Within HSEsol, a sheet of Mo3 S4 Se1 Te1 (Cm) (1-layer) is found to have a calculated bandgap energy of 2.05 eV.
A sheet of 4H-SnS<sub>2</sub> (1-layer) was studied in HSE06@PBE, where its calculated bandgap energy equals 2.38 eV. Experiment gives bulk SnS2 (4-layer polytype, P63mc) a band gap of 2.22 eV (optical absorption).
A sheet of Cd1 Cl2 (P-4m2) (5 monolayers) was studied in PBE+D3 (remark: doubtful: the cell may not be fully relaxed), where its calculated bandgap energy equals 3.13 eV. Experiment gives bulk Cd1 Cl2 (R-3m) a band gap of 6.4 eV (single crystal, near-normal-incidence reflectance).
AlGa3As2P2 (Cmm2) was studied in PBE0@PBE, where its calculated bandgap energy equals 2.51 eV.
Within PBEsol, Al2 Mg1 (0001) (P-3m1) (film 7.2 angstroms in thickness) is found to have a calculated bandgap energy of 0.00 eV.
Within PBE, Al2 As1 Ga2 N2 P1 (Pm) is found to have a calculated bandgap energy of 0.00 eV.
Within PBE+D3(BJ), a sheet of S2 Se2 Ti1 Zr1 (Pm) (1-layer) is found to have a calculated bandgap energy of 0.00 eV.
Al1 Ga3 O12 Sc4 (R3) was studied in r²SCAN0, where its calculated bandgap energy equals 7.06 eV.
Within LDA, cubic Ag<sub>2</sub>O (remark: doubtful: the gap is so narrow that the bands may be crossed or inverted) is found to have a calculated bandgap energy of 0.11 eV. As measured, Ag2O (Pn-3m) has a band gap of 1.2 eV (300 K).
Y3InN4 (R-3m) was studied in PBE, where its calculated bandgap energy equals 0.95 eV.
Within HSE06, fergusonite LaNbO<sub>4</sub> (C2/c) is found to have a calculated bandgap energy of 5.17 eV. In the lab, it shows an optical gap of 4.35 eV (from a fit that allows for excitons, at an unstated temperature, by diffuse reflectance, on a powder).
Within PBE, Br3 Mn1 Rb1 (P6<sub>3</sub>/mmc) is found to have a calculated bandgap energy of 1.15 eV.